Calculated properties

DFT (r2SCAN) predicts that Pd6GeBi [R-3m] (-1.5% biaxial strain in the (0001) plane) has a density of states within about 0.2 eV of the Fermi level of 0.488 states/eV per atom, an energy relative to the unstrained cell of 4.741 meV/atom and a mean in-plane stress, positive in tension of -3.184 GPa.
PET-OMat-S+D3(BJ) (machine-learned potential) gives Sb2Se2Te [R-3m, No. 166] (+1% (0001) biaxial strain) a volume of 28.3 Å³ per atom. When unstrained Sb2Se2Te (R3m) is measured, the volume is 28.79 Å³/atom (diffraction).
PET-OMat-S (machine-learned potential) gives Pb5S4Te [I-4m2] a volume of 38.6 Å³ per atom.
DFT-PBE gives Al [Fm-3m] a volume of 16.4 Å³ per atom. Experiment gives it a volume of 16.60 Å³/atom (diffraction).
DFT-PBEsol predicts that Mg2ZnO3 [I4/mmm, No. 139] (-1.6% (001) biaxial strain) has a static permittivity of 13.2.
HSE03 predicts that LiScS2 [P3m1, No. 156] (fixed LiAlS2 cell) has a calculated band gap of 2.35 eV.
DFT (r2SCAN) gives Sc2Se3 [Pnma] a lattice constant a of 10.59 Å, a lattice constant b of 3.786 Å, a lattice constant c of 10.63 Å, a density of 5.091 g/cm³, a mean distance to the nearest neighbour of 2.755 Å and a shortest distance from Sc to its first shell of neighbours of 2.747 Å. Experiment gives Sc2Se3 (Sc2S3 type, orthorhombic, Fddd) a density of 4.55 g/cm³ (298 K).
DFT-PBE predicts that AgCo [P-6m2, No. 187] has a density of states within about 0.2 eV of the Fermi level of 1.015 states/eV per atom, a mean Fermi velocity of 3.311 10⁵ m/s, a spin polarisation near the Fermi level of -70.50 % and a largest spin moment on one atom of 1.814 μB.
SevenNet-0 (machine-learned potential) gives SnCdF4 [R-3m, No. 166] an elastic constant C44 of 27.57 GPa, a Poisson's ratio (Hill average) of 0.412, a longitudinal speed of sound in a polycrystal of 4.368 km/s, a transverse speed of sound in a polycrystal of 1.689 km/s and an elastic Debye temperature of 230.2 K.
WC gives Tl2AgAsI6 [Fm-3m, No. 225] (under 2 GPa) a volume of 34.9 Å³ per atom.
DFT (r2SCAN) predicts that cubic NbN (remark: without LO-TO splitting) has a top optical phonon of 354 cm⁻¹.
PET-MAD-S 1.6 (machine-learned potential) predicts that Na2CdSi [F-43m] has an energy of formation of -0.02 eV per atom.